Computed values

- SiO2 (P6422), -1.5% uniaxial strain along [1-100]: BKS (force field) V/N 13.7 Å³ per atom [experiment: unstrained SiO2 (P6222): volume 13.23 Å³/atom (diffraction)]
- SnGe3O8 (C2/m): PET-OMAD-S+D3(BJ) (machine-learned potential) V/N 9.9 Å³ per atom
- ReO3-type tungstia, [001] axis strained uniaxially by +2%: DFT (PBEsol) V/N 14.0 Å³ per atom [experiment: unstrained WO3 (P21/c): volume 13.22 Å³/atom (diffraction)]
- hexagonal lanthanum sesquioxide: SevenNet-l3i5+D3(BJ) (machine-learned potential) V/N 16.2 Å³ per atom [experiment: La2O3 (Ia-3): volume 18.62 Å³/atom (diffraction)]
- body-centered cubic wolfram: DFT (PBE) V/N 16.1 Å³ per atom [experiment: volume 15.85 Å³/atom (diffraction)]
- ordered CdS0.5Se0.5 (P3m1), -1.2% equibiaxial strain in (0001): MACE-MPA-0 (machine-learned potential) V/N 27.8 Å³ per atom
- MoZrCS (P-6m2), P-6m2 chemical order, 100% hetero-pairs: PET-MAD-S 1.6 (machine-learned potential) V/N 14.1 Å³ per atom
- BiKGe2O6 (I-42m): MACE-MPA-0 (machine-learned potential) V/N 11.5 Å³ per atom